Computed values

Compound; Space group; Case; Functional; Remark; Result; experimental value
ZrSnS4; -; 2D slab; r2SCAN; -; E_vac − E_VBM 6.93 eV; -
YSi2TaO8; I-4m2; -; PBEsol; -; "hole effective mass (harmonic mean over directions) 2.417 m0; polycrystalline shear modulus in the Voigt-Reuss-Hill approximation 98.83 GPa; modulus of elasticity (Hill average) 257.3 GPa; C11 407.8 GPa; C12 61.25 GPa"; -
AlB3N4; Imm2; pressure: 0.5 GPa; GLLB-SC; -; computed band-gap energy 5.47 eV; -
Cd2MgZnS4; P2221; -; PBEsol; -; E_f -0.86 eV atom⁻¹; -
K; Fm-3m; -; r²SCAN+D4; -; bulk modulus K 4 GPa; K (phase not stated): bulk modulus = 3.3 GPa (single crystal, 295 K, from cubic single-crystal elastic constants)
Y2Hf2O5Se2; I4/mmm; at 4 GPa; r2SCAN; -; average volume per atom 16.6 Å^3/atom; -
zinc-blende InAs; F-43m; -; LDA; without LO-TO splitting; highest-frequency Γ mode without LO–TO splitting 215 cm-1; highest zone-centre phonon = 218.7 cm⁻¹ (zinc blende, 300 K, micro-Raman backscattering)
TaNbCN; P3m1; -; r2SCAN; -; "DOS near EF (about ±0.2 eV) 0.496 states/eV per atom; average Fermi velocity 3.877 10⁵ m/s"; -
CsLiI2; P-3m1; -; GW (G0W0 from PBE); -; computed direct gap Eg,dir 5.128 eV; -
Hg6S5Te; P3m1; -; PET-OMat-S (machine-learned potential); -; average volume per atom 28.5 Å^3/atom; -
GdPt2AgZn2; Imm2; -1.2% biaxial strain in the (001) plane; PET-OMat-S (machine-learned potential); -; average volume per atom 17.4 Å^3/atom; -
ordered In0.5Ga0.5Se0.5Te0.5; -; 2D slab; AM05; -; hole effective mass (harmonic mean over directions) 0.211 m0; -